First-principles data

Si5C3 (R3m), -1% uniaxial strain along [0001]
functional: Tersoff (force field)
mean atomic volume: 12 Å³/atom

TiHf3Zr2O2 (No. 44)
functional: PBEsol+DMFT
calculated bandgap energy: 0.0 eV

CsRbS (R-3m)
functional: GGA-PBEsol
C33: 24.14 GPa
C44: 8.69 GPa
Poisson's ratio νH in the Hill approximation: 0.310
polycrystalline longitudinal sound velocity: 2.743 km s⁻¹
isotropic aggregate VS: 1.440 km s⁻¹
Debye temperature derived from elastic moduli: 140.0 K

Cd3Zn3SeTe5 (No. 156)
functional: vdW-DF2
ΔEf: -0.5 eV per atom

Ba2Al2O5 (C2/m)
functional: PET-OMAD-S (machine-learned potential)
mean atomic volume: 14 Å³/atom

CoAuTe2 (No. 194)
functional: HSE
calculated bandgap energy: 0.0 eV

SnSi3 (P3m1), -3% uniaxial strain along [0001]
functional: PET-OMat-S (machine-learned potential)
directionally averaged lattice thermal conductivity κL at 300 K: 39.18 W m-1 K-1
κL perpendicular to c at 300 K: 45.71 W m-1 K-1
lattice thermal conductivity κL along c at 300 K: 26.12 W m-1 K-1
average κL at 300 K (isotopically pure): 43.31 W m-1 K-1

HfSrP2O8 (No. 147)
functional: GGA-PBEsol
K0: 57 GPa

Al2AsSb (No. 31)
functional: LDA
remark: doubtful: it includes the strain energy of another functional's geometry
ΔEf: -0.3 eV per atom

SnAg2Ni2Sb (No. 99)
functional: MACE-MPA-0 (machine-learned potential)
min. optical phonon freq. at Γ (imag. as negative): 57.35 1/cm

Sb3AlN3As (Pm)
functional: HISS+SOC
density of electronic states g(E) within roughly 0.2 eV on either side of the Fermi level: 0.157 states/eV per atom

SrAu2GeS2Se2 (C2)
functional: r²SCAN
remark: doubtful: it relaxed to a cell whose proportions differ from the given one's by over 8%
ΔEf: -0.8 eV per atom

Al4AgTi5 (No. 123)
functional: LDA
density of electronic states g(E) within roughly 0.2 eV on either side of the Fermi level: 0.890 states/eV per atom

TaIr (P4/mmm), +0.5% uniaxial strain along [100]
functional: r²SCAN
density of electronic states g(E) within roughly 0.2 eV on either side of the Fermi level: 0.706 states/eV per atom
Fermi velocity averaged over the Fermi surface: 6.544 10⁵ m/s
ΔE vs. the undeformed cell: 0.462 meV per atom
uniaxial stress (+ tensile, − compressive): 1.902 GPa

Al2InNP2 (No. 156)
functional: rSCAN
mean atomic volume: 19 Å³/atom

Mg3Cd2ZnS6 (P3m1)
functional: GGA-PBEsol
directional harmonic mean hole mass ⟨1/mh*⟩⁻¹: 0.572 m_0
G_VRH: 19.06 GPa
E_VRH: 51.80 GPa
C11: 87.28 GPa
C12: 50.30 GPa

vacancy-ordered double perovskite cesium zirconium bromide (No. 225)
functional: rev-vdW-DF2
remark: doubtful
average electron effective mass: 1.62 m_0

titanium nitride (No. 221)
functional: r²SCAN+SOC
density of electronic states g(E) within roughly 0.2 eV on either side of the Fermi level: 0.513 states/eV per atom
largest atomic spin magnetic moment: 0.307 Bohr magnetons
largest single-atom μ_orb (magnitude): 0.001 Bohr magnetons

Zn3HgSTe3 (No. 156), +0.8% biaxial strain in the (10-10) plane
functional: MACE-MPA-0 (machine-learned potential)
ΔE vs. the undeformed cell: 0.817 meV per atom
mean biaxial stress (tension positive): 0.561 GPa

TiHfSi2S8 (No. 119), -2.25% uniaxial strain along [100], other dimensions held
functional: HSE
calculated bandgap energy: 1.9 eV

dinickel boride (No. 140), +2.4% uniaxial strain along [001]
functional: WC
density of electronic states g(E) within roughly 0.2 eV on either side of the Fermi level: 0.585 states/eV per atom

ZnHg3CdSe5 (No. 44)
functional: PET-OMAD-S (machine-learned potential)
min. optical phonon freq. at Γ (imag. as negative): 16.92 1/cm

AlB2-type niobium diboride (No. 191), +1.6% biaxial strain in the (10-10) plane
functional: vdW-DF3-opt2
mean atomic volume: 9 Å³/atom

SnNi8 (No. 139), -1.5% biaxial strain in the (001) plane
functional: SevenNet-l3i5 (machine-learned potential)
remark: without LO-TO splitting
highest optical phonon frequency at Γ: 266 1/cm

MgCd2SnO4 (R3m)
functional: GGA-PBEsol
density of electronic states g(E) within roughly 0.2 eV on either side of the Fermi level: 0.117 states/eV per atom

BaZnLa2O5 (Immm)
functional: r²SCAN+D3(BJ)-ATM
remark: without LO-TO splitting
highest optical phonon frequency at Γ: 674 1/cm

ScNbO4 (C2/c)
functional: RS-DDH
calculated direct gap Eg,dir: 5.358 eV
experimental value: ScNbO4 (monoclinic wolframite-type, P2/c): band gap 4.8 eV (powder, UV-vis diffuse reflectance)

InTi2Si (No. 123)
functional: LAK
calculated bandgap energy: 0.0 eV

CuBS2 (I-42d)
functional: r²SCAN
min. optical phonon freq. at Γ (imag. as negative): 103.8 1/cm
average high-frequency dielectric constant: 7.783
long-wavelength refractive index n∞ averaged over polarisation directions: 2.790

Pt2IrNb3 (No. 123)
functional: PET-OMat-S (machine-learned potential)
C44: 134.4 GPa
Poisson's ratio νH in the Hill approximation: 0.296
polycrystalline longitudinal sound velocity: 5.042 km s⁻¹
isotropic aggregate VS: 2.713 km s⁻¹
Debye temperature derived from elastic moduli: 354.9 K

AlRuTi2 (No. 71)
functional: WC
density of electronic states g(E) within roughly 0.2 eV on either side of the Fermi level: 0.977 states/eV per atom
Fermi velocity averaged over the Fermi surface: 2.711 10⁵ m/s

VCdCaO4 (No. 8)
functional: PET-OMat-S (machine-learned potential)
remark: without LO-TO splitting
highest optical phonon frequency at Γ: 669 1/cm